Calculated properties

Q: What does DFT (PBEsol) give for KLiNb2O6 [Amm2, #38] (remark: without LO-TO splitting)?
A: The highest-frequency Γ mode without LO–TO splitting is 844 cm-1.

Q: What does WC give for MgZnSeTe [R3m, #160] (remark: without LO-TO splitting)?
A: The highest-frequency Γ mode without LO–TO splitting is 306 cm-1.

Task: estimate the SevenNet-l3i5 (machine-learned potential) result for LaAuPb [P63mc, #186] (remark: without LO-TO splitting).
Answer: highest-frequency Γ mode without LO–TO splitting 110 cm-1

Task: estimate the vdW-DF3-opt2 result for gray arsenic (-2% uniaxial strain along [1-100]) (remark: without LO-TO splitting).
Answer: highest-frequency Γ mode without LO–TO splitting 245 cm-1
Measurements on unstrained As (R-3m) find a highest zone-centre phonon of 255.7 cm⁻¹ (single crystal, Raman scattering at room temperature).

Q: What does PET-OMat-S (machine-learned potential) give for TiNb2Sn [P42/mmc, #131] (remark: without LO-TO splitting)?
A: The highest-frequency Γ mode without LO–TO splitting is 280 cm-1.

Q: What does r2SCAN meta-GGA give for MgErCu2 [Fm-3m, #225] (remark: not the ground state; without LO-TO splitting)?
A: The highest-frequency Γ mode without LO–TO splitting is 236 cm-1.

Q: What does PET-MAD-S 1.6 (machine-learned potential) give for BaGe2Te3 [P-3m1] (remark: without LO-TO splitting)?
A: The highest-frequency Γ mode without LO–TO splitting is 172 cm-1.

Task: estimate the DFT (PBEsol) result for K2GeCl6 [I4/m, #87] (remark: without LO-TO splitting).
Answer: highest-frequency Γ mode without LO–TO splitting 312 cm-1

Task: estimate the MACE-MPA-0 (machine-learned potential) result for Ag3Rh3Cu6Al4 [Cm, #8] (remark: without LO-TO splitting).
Answer: highest-frequency Γ mode without LO–TO splitting 323 cm-1

Task: estimate the DFT (PBEsol) result for ordered Ga0.25Al0.75As [P-43m, #215] (remark: without LO-TO splitting).
Answer: highest-frequency Γ mode without LO–TO splitting 371 cm-1

Q: What does SevenNet-0 (machine-learned potential) give for VBBiO [P4/nmm, #129] (remark: without LO-TO splitting)?
A: The highest-frequency Γ mode without LO–TO splitting is 590 cm-1.

Q: What does PET-OMAD-S (machine-learned potential) give for Ta3Pb3C4Ge2 [Pmm2, #25] (remark: without LO-TO splitting)?
A: The highest-frequency Γ mode without LO–TO splitting is 646 cm-1.

Q: What does SevenNet-0 (machine-learned potential) give for Nb6C5P [P-31m, #162] (remark: without LO-TO splitting)?
A: The highest-frequency Γ mode without LO–TO splitting is 643 cm-1.

Task: estimate the rVV10 result for Co3PdSe4S4 [C2/m, #12] (remark: without LO-TO splitting).
Answer: highest-frequency Γ mode without LO–TO splitting 306 cm-1

Task: estimate the DFT (PBEsol) result for silicon pyrophosphate (SiP2O7) [P63/m, #176] (-1% biaxial strain in the (0001) plane) (remark: without LO-TO splitting).
Answer: highest-frequency Γ mode without LO–TO splitting 1261 cm-1
In experiments on unstrained SiP2O7 (cubic, Pa-3), the highest zone-centre phonon is 1234 cm⁻¹ (polycrystal, Ag mode, Raman spectroscopy).

Task: estimate the DFT (PBEsol) result for Mn4Co3Ni [Amm2] (remark: without LO-TO splitting).
Answer: highest-frequency Γ mode without LO–TO splitting 347 cm-1

Task: estimate the rVV10 result for IBrCl2 [P-1, #2] (remark: without LO-TO splitting).
Answer: highest-frequency Γ mode without LO–TO splitting 280 cm-1

Task: estimate the MACE-MPA-0 (machine-learned potential) result for Cr2Ni2C [R-3m, #166] (remark: without LO-TO splitting).
Answer: highest-frequency Γ mode without LO–TO splitting 596 cm-1

Q: What does PET-OMat-S (machine-learned potential) give for ZrOs2Sn [Fm-3m, #225] (remark: without LO-TO splitting)?
A: The highest-frequency Γ mode without LO–TO splitting is 195 cm-1.

Q: What does PET-OMat-S (machine-learned potential) give for Lu2SSe2 [Immm, #71] (remark: without LO-TO splitting)?
A: The highest-frequency Γ mode without LO–TO splitting is 267 cm-1.

Q: What does DFT (PBEsol) give for Sc4LiAg3 [P4/mmm, #123] (remark: without LO-TO splitting)?
A: The highest-frequency Γ mode without LO–TO splitting is 370 cm-1.

Task: estimate the DFT (PBEsol) result for Mg6Zn4CdSi [Cmmm, #65] (remark: without LO-TO splitting).
Answer: highest-frequency Γ mode without LO–TO splitting 280 cm-1

Q: What does r²SCAN+D3(BJ) give for C2N2Te3 [Pnma, #62] (remark: without LO-TO splitting)?
A: The highest-frequency Γ mode without LO–TO splitting is 2167 cm-1.

Task: estimate the SevenNet-l3i5 (machine-learned potential) result for Hg3Ag [Pmm2, #25] (remark: doubtful: it relaxed to a cell whose proportions differ from the given one's by over 8%; without LO-TO splitting).
Answer: highest-frequency Γ mode without LO–TO splitting 96 cm-1